Formula & Space group & Case & Method & Remark & Result & lab value \\
\hline
TaO$_{2}$F & P4$_{2}$/mmc & - & DFT-PBE & doubtful & average electron effective mass 0.56 m₀ & - \\
ZrGeO4 & P-4m2 & - & DFT-r2SCAN & doubtful: it includes the strain energy of another functional's geometry & E$_{f}$ -2.5 eV per atom & - \\
TaRu$_{3}$ & Pm$\bar{3}$m & +1% [110] uniaxial strain & DFT-PBEsol & - & calculated bandgap energy 0.0 eV & - \\
ZrSiO$_{4}$ & F$\bar{4}$3m & - & PET-MAD-S 1.6+D3(BJ) (machine-learned potential) & - & mean atomic volume 23 Å^3/atom & ZrSiO4 (I41/amd): volume = 10.94 Å³/atom (diffraction) \\
HfZr$_{2}$SiO$_{8}$ & C2/m & -3% [100] uniaxial strain & DFT-PBEsol & - & mean atomic volume 11 Å^3/atom & - \\
InAl$_{2}$N$_{3}$ & Cmc2$_{1}$ & - & GLLB-SC & - & harmonic average of the effective mass of holes over crystal directions 0.639 m₀ & - \\
AgAu$_{2}$N & P4/mmm & - & DFT-PBEsol & - & E$_{f}$ 0.7 eV per atom & - \\
BaAg2Se2 & I4/mmm & -1% biaxial strain in the (001) plane & SevenNet-0 (machine-learned potential) & - & minimum optical phonon frequency ω$_{min}$ at the Γ point (imaginary modes negative) 42.39 cm⁻¹ & - \\
ordered Si$_{0.5}$Ge$_{0.5}$ & P3m1 & (10$\bar{1}$0) plane strained biaxially by +2% & DFT-PBE & - & minimum optical phonon frequency ω$_{min}$ at the Γ point (imaginary modes negative) 65.76 cm⁻¹ & - \\
NiAs2 & Fm-3m & +1.5% uniaxial strain along [110] & DFT-r2SCAN & - & mean atomic volume 16 Å^3/atom & unstrained NiAs2 (Pnnm): volume = 16.29 Å³/atom (diffraction) \\
Na2SO4 & Cmcm & - & DFT-r2SCAN & - & mean atomic volume 12 Å^3/atom & volume = 12.57 Å³/atom (diffraction) \\
MnFe$_{3}$ & Pmm2 & (010) plane strained biaxially by +0.8% & DFT-r2SCAN & - & average DOS within approximately ±0.2 eV of the Fermi level 1.085 states/eV per atom; Fermi-surface average of v$_{F}$ 3.076 10⁵ m/s; strain energy per atom 2.588 meV/atom; average in-plane normal stress (+ tensile, − compressive) 5.242 GPa & - \\
Heusler MnRu2Si & Fm-3m & - & DFT-PBE & - & average DOS within approximately ±0.2 eV of the Fermi level 0.575 states/eV per atom; Fermi-surface average of v$_{F}$ 2.977 10⁵ m/s; spin polarisation of the electronic states near the Fermi level 95.68 %; maximum atom-resolved spin moment 2.835 Bohr magnetons & - \\
GaTaC$_{2}$ & P6$_{3}$mc & - & DFT-PBE & - & calculated bandgap energy 0.6 eV & - \\
AlAg & P4/nmm & - & rSCAN & doubtful: it includes the strain energy of another functional's geometry & E$_{f}$ 0.0 eV per atom & - \\
AgNbCl6 & - & sheet & DFT-PBEsol & - & harmonic average of the effective mass of holes over crystal directions 1.507 m₀ & - \\
CuZnS2 & P-6m2 & - & DFT-HSE06 & - & calculated bandgap energy 0.0 eV & - \\
AuAsP2O7 & C2 & - & DFT-PBEsol & - & harmonic average of the effective mass of holes over crystal directions 2.045 m₀ & - \\
Pb2HfTiO6 & P4mm & - & PBE0 & - & calculated minimum vertical band gap 4.716 eV & - \\
AlPO$_{4}$ tridymite & P6$_{3}$mc & (0001) plane strained biaxially by -1.2% & PBE+D4 & - & mean atomic volume 18 Å^3/atom & unstrained AlPO4 (P3121): volume = 12.86 Å³/atom (diffraction) \\
CoPd$_{3}$GeSi$_{3}$ & Pm & - & DFT-PBEsol & - & E$_{f}$ -0.6 eV per atom & - \\
CoIrAl$_{2}$ & P4/mmm & - & DFT-PBEsol & doubtful & Fermi-surface average of v$_{F}$ 3.765 10⁵ m/s & - \\
TaNSe & P2$_{1}$/c & +1.6% [010] uniaxial strain & LAK & - & average DOS within approximately ±0.4 eV of the Fermi level 0.088 states/eV per atom & - \\
SnPb$_{3}$Se$_{2}$Te$_{2}$ & Pm & - & r²SCAN+rVV10 & doubtful: it includes the strain energy of another functional's geometry & E$_{f}$ -0.5 eV per atom & - \\
chalcopyrite CuGaTe$_{2}$ & - & - & DFT-PBEsol & - & unit cell dimension a 5.988 Å; lattice parameter c 11.96 Å; ρ 6.018 g/cc; mean nearest-neighbour (NN) spacing 2.567 Å & a = 6.013, c = 11.92 Å (chalcopyrite), density = 5.99 g/cm³ (chalcopyrite) \\
ordered Ge$_{0.75}$Si$_{0.25}$ & P$\bar{6}$m2 & +3% [0001] uniaxial strain, lateral dimensions fixed & Tersoff (force field) & - & strain energy per atom 9.862 meV/atom; tension-positive uniaxial stress 4.745 GPa & - \\
ordered Sn$_{0.75}$Si$_{0.25}$S$_{2}$ & R$\bar{3}$m & - & DFT (LDA) & - & harmonic average of the effective mass of holes over crystal directions 0.676 m₀ & - \\
L11 PtCu & - & - & PET-OMAD-S (machine-learned potential) & - & mean atomic volume 13 Å^3/atom & - \\
Janus SnSSe & P3m1 & +3.6% [11$\bar{2}$0] uniaxial strain, lateral dimensions fixed & PBE+D3(BJ) & doubtful & static relative permittivity 19 & - \\
VAl$_{5}$ & R$\bar{3}$c & (0001) plane strained biaxially by +2%, remaining dimensions unchanged & DFT-PBE & - & mean nearest-neighbour (NN) spacing 2.724 Å; minimum first-shell coordination distance d$_{min}$ of Al 2.716 Å; largest Al–ligand distance in the first coordination shell 3.109 Å & - \\
LuScSi$_{2}$O$_{7}$ & C2/m & C2 chemical order, 67% hetero-pairs & DFT-HSE06 & doubtful: a label or description may not fit the structure that was computed & calculated bandgap energy 6.6 eV & - \\
MgO & R$\bar{3}$m & (0001) plane strained biaxially by +1% & PET-MAD-S 1.6 (machine-learned potential) & - & strain energy per atom 2.361 meV/atom; average in-plane normal stress (+ tensile, − compressive) 3.950 GPa & - \\